Simulation summary

With r2SCAN, we obtain for the (110) surface of HfTiTaPd [P4mm] (4.6 Å film) a density of states within about 0.2 eV of the Fermi energy of 1.126 states/eV per atom.

With r2SCAN, we obtain for PdPt2Fe8Mn [Pm] (remark: not the ground state) a density of states within about 0.4 eV of the Fermi energy of 0.757 states/eV per atom, a spin polarization near the Fermi level of -60.50 % and a largest atomic spin magnetic moment of 3.570 μ_B.

With r2SCAN+rVV10, we obtain for a neutral O monovacancy (VO) (site 2 of 2) in SnCoSc2O6 [R3] (40-atom cell) a net magnetic moment of the simulation cell (spin only) of 12 μ_B and a largest atomic spin magnetic moment of 2.625 μ_B.

With PBEsol+DMFT, we obtain for Cu2ScO4 [C2/c] a maximum PM-phase persistent d-shell moment of 0.339 μ_B and a largest instantaneous d-electron local moment of 0.862 μ_B.

Calculations on an As atom occupying a N lattice site (AsN) (next to 1 Ta and 5 Zr) in TaZr5N6 [Pm] (1 in 12) with WC yield a density of states within about 0.4 eV of the Fermi energy of 0.338 states/eV per atom.

With HSE06, we obtain for a (100)-oriented YGe3 surface [Cmcm] (8.0 Å film) a vacuum work function of 4.3 eV.

With EAM (force field), we obtain for a (110)-oriented PtTa surface [Cmcm] (5.4 Å film) a surface energy γ of 2.1 J/m2.

Calculations on a (100)-oriented Ni5Co surface [Cmmm] (10.4 Å film) with PBEsol yield a surface energy γ of 2.7 J/m2.

Calculations on AlZr2HfN [Cmcm] with r2SCAN yield a density ρ of 7.752 g/cm3, a mean nearest-neighbor separation of 2.384 Å, a lattice parameter a of 3.354 Å, a cell parameter along the b axis of 11.56 Å, a lattice constant c of 8.886 Å and an average distance from Hf to its 2 nearest neighbors of 2.282 Å.

Calculations on Sc6HfZrO2 [Cm] with HSE06 yield a computed band gap of 0.0 eV.

Calculations on a neutral C monovacancy (VC) (site 1 of 2) in Zr6C3N2 [C2/m] (33-atom cell, from the pure elements) with PET-OMat-S (machine-learned potential) yield an E_form of 2.4 eV.

Calculations on the (100) surface of Rb4KF5 [I4/mmm] (7.9 Å film) with HSE06 yield a computed band gap of 6.1 eV.

With LDA, we obtain for the (100) surface of MnPt2Cu6 [C2/m] (10.5 Å film) (remark: not the ground state) a net spin moment of 0.4 μ_B/atom.

With HSE06, we obtain for the (110) surface of RbK2P [Fm-3m] (11.2 Å film) a surface energy γ of 0.3 J/m2.

Calculations on Te substituting for P in Cu3PSe4 [Pmn21] (1 in 4) with PET-OMat-S+D3(BJ) (machine-learned potential) yield a substitutional energy of 1.0 eV.

Calculations on Be substituting for Sn in Ti2Sn [P63/mmc] (1 in 12) with PBEsol (remark: doubtful: the average over energy may be far from the value at the Fermi level itself, and can even change the other way) yield a density of states within about 0.4 eV of the Fermi energy of 0.971 states/eV per atom.

Calculations on a neutral H interstitial in Fe15Pd [Pm-3m] (32-atom cell, Fe-rich) with PBEsol yield an E_form of 0.0 eV.

With r2SCAN, we obtain for a Na atom occupying a Rh lattice site (NaRh) in B2 InRh (1 in 16) a substitutional energy of 1.4 eV.

With r2SCAN, we obtain for neutral Ge on the Pt site (GePt) in Pt4LaGe12 [Im-3] (34-atom cell) a density of states within about 0.4 eV of the Fermi energy of 0.381 states/eV per atom.

Calculations on a Zn atom occupying a Si lattice site (ZnSi) in Co2CaSiGe [I4mm] (1 in 5) with optB86b-vdW yield a density of states within about 0.4 eV of the Fermi energy of 0.546 states/eV per atom.

With rVV10, we obtain for AlNb2Sc [P4/mmm] a density of states within about 0.4 eV of the Fermi energy of 0.888 states/eV per atom.

Calculations on WScO4 [Cmmm] with TM yield a density of states within about 0.2 eV of the Fermi energy of 0.332 states/eV per atom.

With r2SCAN, we obtain for the (001) surface of Sc4In2O [I4/mmm] (7.5 Å film) a density of states within about 0.2 eV of the Fermi energy of 0.452 states/eV per atom.

Calculations on NiCo2Fe [P3m1] with r2SCAN yield a formation enthalpy of 0.0 eV atom⁻¹.

Calculations on a (110)-oriented NiLaGe2 surface [Pnma] (9.0 Å film) with r2SCAN yield a vacuum work function of 3.7 eV.

With BEEF-vdW, we obtain for a (100)-oriented InAg4Au surface [Cmmm] (6.1 Å film) a computed band gap of 0.0 eV.

Calculations on neutral Mg on the Cu site (MgCu) in Cu2IrMg [P4/mmm] (32-atom cell) with PBEsol yield a density of states within about 0.4 eV of the Fermi energy of 0.471 states/eV per atom.

With r2SCAN-L, we obtain for a neutral Mg monovacancy (VMg) in Y2MgN [P63/mmc] (32-atom cell) a density of states within about 0.4 eV of the Fermi energy of 0.851 states/eV per atom.

As measured, CsGaS3 (P21/c) has an optical gap of 2.78 eV (at an unstated temperature, by diffuse reflectance spectroscopy, on a powder). With DD-PBE0, we obtain for CsGaS3 [P21/c] a computed largest spacing between adjacent energy levels near the Fermi level of 4.597 eV and a computed highest occupied to lowest unoccupied eigenvalue gap of 4.597 eV.

Calculations on the (110) surface of LaCu2SnSb [P4/nmm] (4.4 Å film) with PBEsol yield a computed band gap of 0.0 eV.

With PBEsol, we obtain for a (001)-oriented NbTiGe surface [I4/mmm] (14.2 Å film) a surface energy γ of 1.7 J/m2.

Calculations on a (110)-oriented ZnAgY4 surface [P4/mmm] (12.5 Å film) with HISS yield a density of states within about 0.2 eV of the Fermi energy of 0.891 states/eV per atom.